First-principles data

crystal & space group & system & theory & remark & calculated minimum direct band gap [eV] & experiment \\
\hline
(100) Bi2O2Se surface & I4/mmm & 3.9 Å film & PBE0 & - & 2.983 & - \\
In3Al3SbP2As3 & P31m & - & r²SCAN & - & 1.203 & - \\
RuS2 & Pnnm & - & DFT-LDA & - & 1.441 & RuS2 (Pa-3): smallest direct gap 1.85 eV \\
(10-10) ScGaN2 surface & R-3m & 5.4 Å film & GGA-PBE & doubtful: the cells may differ in a second way, such as a distortion that only some of them made, so their differences needn't come from the stated change & 0.858 & - \\
columbite-type SnO2 & - & - & GGA-PBEsol & - & 1.341 & SnO2 (Pbcn): band gap 3.74 eV (film, optical transmission) \\
stishovite (SiO2) & - & (101) facet, 11.3 Å film & HSE06@PBE & - & 5.771 & bulk SiO2 (P42/mnm): optical gap 8.75 eV (single crystal, 290 K, optical absorption threshold) \\
SrTe & - & (001)-oriented slab, about 13 Å thick, with Sn for the outermost Sr & LAK & - & 0.895 & - \\
MgSiN2 & P3m1 & - & HSE06@PBE & - & 2.864 & MgSiN2 (Pna21): smallest direct gap 6.35 eV (film, optical transmittance) \\
(11-20) α-AgAlO2 surface & - & 8.7 Å film & HSE06@PBE & - & 2.667 & - \\
(11-20) MgCdSTe surface & R3m & 8.6 Å film & HSE & - & 2.774 & - \\
Li3Bi & P63/mmc & (0001) surface, 4.2 Å film & SCAN & - & 1.091 & - \\
(001) rock-salt ZnO surface & Fm-3m & 19.2 Å film & GGA-PBEsol & - & 2.276 & bulk ZnO (wurtzite, P63mc): band gap 3.2 eV \\
orthorhombic GeSe & - & two-dimensional crystal, 1 layer & GGA-PBE & - & 1.128 & GeSe (Pnma): smallest direct gap 1.52 eV (nanostructure, 4 layers, diffuse reflectance) \\
PbCdSSe & R3m & - & r²SCAN & - & 1.804 & - \\
GeBi2Te4 & R-3m & - & GGA-PBE & - & 0.533 & band gap 0.18 eV \\
LaSO & Cmce & - & PBE0@PBE & - & 3.994 & - \\
2H-SnS2 & - & two-dimensional crystal, 1 layer & DFT-LDA & - & 1.696 & bulk SnS2 (CdI2 type, P-3m1): smallest direct gap 2.88 eV (single crystal, forbidden direct transitions, optical absorption) \\
GaSb & - & - & GLLB-SC & - & 0.338 & band gap 0.67 eV (direct) \\
(010) In2GaP3 surface & Imm2 & 6.1 Å film & rSCAN & - & 1.265 & - \\
(110) NaCl-type RbH surface & - & 12.6 Å film & HSE06@PBE & - & 3.547 & bulk RbH (Fm-3m): band gap 4.91 eV (powder, optical transmission) \\
In2TeSe & P3m1 & two-dimensional crystal, 1 layer & HSE06@PBE & - & 1.786 & - \\
NaBiF4 & R-3m & (11-20) surface, 8.0 Å film & rSCAN & - & 4.843 & - \\
(100) Si3GeSn2 surface & Imm2 & 8.3 Å film, hydrogen-capped & RPBE & - & 0.813 & - \\
tetragonal BaO2 & I4/mmm & - & HSE06@PBE & - & 3.946 & - \\